DFT results

Q: What does r2SCAN meta-GGA give for InGaN$_2$ (indium gallium nitride) (space group R$\bar{3}$m)?
A: The mean atomic volume is 11.0 Å^3/atom.

Q: What does MACE-MPA-0 (machine-learned potential) give for intermetallic W$_4$Cr$_3$ (space group C2/m)?
A: The incompressibility is 306 GPa.

Q: What does PET-MAD-S 1.6 (machine-learned potential) give for InGaAlP$_3$ (indium gallium aluminum phosphide) (space group Cm) (uniaxially strained by -0.5% along [010])?
A: The mean atomic volume is 22.0 Å^3/atom.

Q: What does rev-vdW-DF2 give for ordered PbGeS0.5Se0.5Te (space group Pm)?
A: The formation energy per atom is -0.27 eV atom⁻¹.

Q: What does PW91 give for tetragonal barium titanium oxide (space group P4mm) (+1.6% (100) biaxial strain)?
A: The calculated bandgap energy is 1.78 eV.
When unstrained BaTiO3 (P4mm) is measured, the band gap is 3.4 eV.

Q: What does PW91 give for rutile-type vanadium difluoride?
A: The net spin moment is 1.00 μ_B/atom.

Q: What does DFT (PBEsol) give for BaMg$_2$P$_2$ (barium magnesium phosphide) (space group P$\bar{3}$m1)?
A: The lowest zone-center optical phonon frequency (negative if imaginary) is 106.8 cm-1.

Q: What does DFT (PBE) give for YScAlN$_3$ (yttrium scandium aluminum nitride) (space group Imm2) (external pressure of 12 GPa)?
A: The direction-averaged hole mass m$_h$ (harmonic mean) is 0.389 m0.

Q: What does PBE+D3(BJ) give for WNbS$_2$Te$_2$ (space group P3m1) (uniaxially strained by +1.6% along [1$\bar{1}$00])?
A: The mean atomic volume is 21.5 Å^3/atom.

Task: estimate the DFT (PBEsol) result for NaCl-type scandium monophosphide.
Answer: incompressibility 104 GPa

Q: What does MS2 give for cubic boron nitride (external pressure of 1.5 GPa)?
A: The mean atomic volume is 5.8 Å^3/atom.
In experiments on BN (F-43m) at ambient pressure, the volume is 5.91 Å³/atom (diffraction).

Q: What does r²SCAN+D4 give for tellurium(II) bromide (space group P4$_2$/mnm) (external pressure of 1 GPa)?
A: The mean atomic volume is 38.8 Å^3/atom.